- CdInBr3 (Pnma): r²SCAN cell volume per atom 31.1 Å³/atom
- Ti-Pt compound TiPt₇ (I4/mmm): r²SCAN cell volume per atom 15.2 Å³/atom
- K₂Ge₂SiO₇ (P2₁): r²SCAN cell volume per atom 14.9 Å³/atom
- Zr₈O₂N₇ (R3̄m): r²SCAN cell volume per atom 12.2 Å³/atom
- lithium indium molybdenum oxide Li₁₁InMo₆O₂₄ (P1): HSE06 cell volume per atom 13.8 Å³/atom
- Hf₂₁C₁₅Bi₁₂O (P31m), without spin polarization: r²SCAN cell volume per atom 18.4 Å³/atom
- sodium iron antimonide NaFe₁₂Sb₆ (P3̄1m): r²SCAN cell volume per atom 17.2 Å³/atom
- MgSb₂O₅ (P1̄): r²SCAN cell volume per atom 16.6 Å³/atom
- Hf₄Ge₂SbTe (Amm2): r²SCAN cell volume per atom 21.2 Å³/atom
- Sr2CaWO6 (P21/c): r2SCAN+rVV10 cell volume per atom 13.7 Å³/atom [experiment: volume 13.84 Å³/atom (293 K, diffraction)]
- palladium germanide Pd₁₃Ge₂ (P1̄): r²SCAN cell volume per atom 14.9 Å³/atom
- NaGaSi₂O₆ (I4₁/a): r²SCAN cell volume per atom 13.7 Å³/atom [experiment: NaGaSi2O6 (C2/c): volume 10.44 Å³/atom (diffraction)]
- Al₅As₃S₃ (Pmc2₁): r2SCAN+rVV10 cell volume per atom 22.7 Å³/atom
- lutetium titanium oxide Lu₂Ti₆O₁₅ (Cmmm): HSE06 cell volume per atom 11.5 Å³/atom
- Ni2GeSi (P21/m): GGA-PBEsol cell volume per atom 12.5 Å³/atom
- cadmium zinc tantalum oxide Cd₂Zn₂Ta₂O₉ (P3̄c1): r²SCAN cell volume per atom 12.0 Å³/atom
- Lu₃MgAs₃Te (P4/nmm): r2SCAN+rVV10 cell volume per atom 23.4 Å³/atom
- bismuth iron oxide Bi₂Fe₄O₉ (Pbam): r2SCAN+U cell volume per atom 13.7 Å³/atom [experiment: volume 13.34 Å³/atom (diffraction)]
- AgZn23O24 (C2/m): r2SCANh cell volume per atom 9.8 Å³/atom
- Sc₃NbCN₃ (I4̄3m): r²SCAN cell volume per atom 11.3 Å³/atom
- RbZnAlF6 (Pnma): r2SCAN+rVV10 cell volume per atom 13.2 Å³/atom
- NaSc₂Ti₆Mo₂N₁₁ (R3̄m): r²SCAN cell volume per atom 10.2 Å³/atom
- MgCO₃ (Cmcm): r2SCAN+rVV10 cell volume per atom 9.5 Å³/atom [experiment: MgCO3 (R-3c): volume 9.29 Å³/atom (diffraction)]
- BC₇ (P6₃/mmc): r2SCAN+D4 cell volume per atom 8.7 Å³/atom
- CaFe₁₅InSi₁₅O₄₈ (P1): r2SCAN+U cell volume per atom 11.1 Å³/atom
- CsLaY2F10 (I4/mmm): r2SCAN+rVV10 cell volume per atom 14.9 Å³/atom
- hafnium indium boride HfInB (P3̄m1): r²SCAN cell volume per atom 16.3 Å³/atom
- tantalum tungsten rhenium silicide TaW₈Re₄Si₂₆ (I4/m): r²SCAN cell volume per atom 13.3 Å³/atom
- Ba₁₄AcBi₆In₆TaO₄₂ (R3̄): r2SCANh cell volume per atom 15.3 Å³/atom
- Ca₃ZnFe₁₂Ti₁₆O₄₈ (Cm): r2SCAN+U cell volume per atom 10.5 Å³/atom
- IrPd₂₁Ge₈Te₆ (Cm): r²SCAN cell volume per atom 17.5 Å³/atom
- cesium potassium platinum telluride CsKPtTe₃ (P1̄): r2SCAN+rVV10 cell volume per atom 38.0 Å³/atom